First-principles data

1. Li2PtH6 (Fm-3m), +3.6% biaxial strain in the (001) plane: mBJ calculated Eg^dir 5.205 eV
2. ZnIn2SnN4 (I-4): HISS calculated Eg^dir 1.657 eV, hole effective mass (harmonic mean over directions) 0.317 m_e
3. Ge₇Si (Cm), under +2.25% shear between [100] and [010]: hybrid DFT (HSE06) calculated Eg^dir 0.813 eV, E_strain 1.714 meV atom⁻¹, shear stress 1.080 GPa
4. delafossite CuAlO₂ (R3̄m), +3% biaxial strain parallel to (101̄0): DFT (LDA) calculated Eg^dir 2.498 eV
5. Be₂GeSiP₄ (I4̄): DFT (LDA) calculated Eg^dir 1.160 eV
6. lead gallium aluminum sulfide (PbGaAlS₄) (P4/nbm): revTPSS calculated Eg^dir 2.319 eV
7. cesium rubidium strontium phosphide (CsRbSr₂P₂) (P4mm), keeping the CsRbSr₂As₂ lattice: LAK calculated Eg^dir 1.554 eV
8. LaLuCu₂O₂S₂ (P4mm): hybrid DFT (HSE06) calculated Eg^dir 2.441 eV
9. Hg₂Zn₄S₅Se (R3m), -1% biaxial strain parallel to (0001): hybrid DFT (HSE06) calculated Eg^dir 1.513 eV, E_strain 1.661 meV atom⁻¹, direction-averaged in-plane stress σip (positive for tension) -1.203 GPa
10. GaBr₂I (P6₃/mmc), -0.5% biaxial strain parallel to (112̄0): hybrid DFT (HSE06) calculated Eg^dir 2.051 eV
11. stannite-type Cu₂CdSnTe₄: hybrid DFT (HSE06) calculated Eg^dir 0.663 eV
12. rubidium aluminum telluride (RbAlTe₂) (I4/mcm), keeping the KAlTe₂ lattice: hybrid DFT (HSE06) calculated Eg^dir 2.721 eV
13. Sr₃Sc₂O₅S (P4/mmm), +2.25% biaxial strain in (001), no Poisson relaxation: hybrid DFT (HSE06) calculated Eg^dir 4.418 eV
14. Ba₂Ag₅YSe₅S (Cm): hybrid DFT (HSE06) calculated Eg^dir 2.048 eV, hole effective mass (harmonic mean over directions) 0.555 m_e
15. sodium indium gallium selenide (Na₂InGaSe₄) (I4̄): PBE0-1/3 calculated Eg^dir 3.835 eV
16. ScSbO₃ (C2/m): DD-r2SCANH calculated Eg^dir 4.773 eV
17. magnesium cadmium mercury selenide (MgCdHgSe₃) (P4̄m2): hybrid DFT (HSE06) calculated Eg^dir 1.405 eV
18. CuBC₄N₄ (P4̄3m), -2.4% biaxial strain parallel to (111): hybrid DFT (HSE06) calculated Eg^dir 4.935 eV
19. lithium silver chloride (Li₃AgCl₄) (R3m), +1% biaxial strain parallel to (0001): DFT (r2SCAN) calculated Eg^dir 3.187 eV
20. Cs3TeH (Pm-3m): WC calculated Eg^dir 2.200 eV
21. Ga3NPAs (Imm2): DFT (r2SCAN) calculated Eg^dir 0.172 eV
22. CsAgPo (P4/nmm), +1% biaxial strain parallel to (001): r2SCAN+SOC calculated Eg^dir 0.260 eV
23. silver bismuth sulfide (Ag₃BiS₄) (I4̄2m): hybrid DFT (HSE06) (remark: doubtful) calculated Eg^dir 0.244 eV
24. CdZnSSe (Pmm2): evGW@r2SCAN calculated Eg^dir 2.367 eV; vs observed: Cd0.5Zn0.5S0.5Se0.5 (wurtzite, P63mc): band gap 2.43 eV (film, 300 K, optical transmission)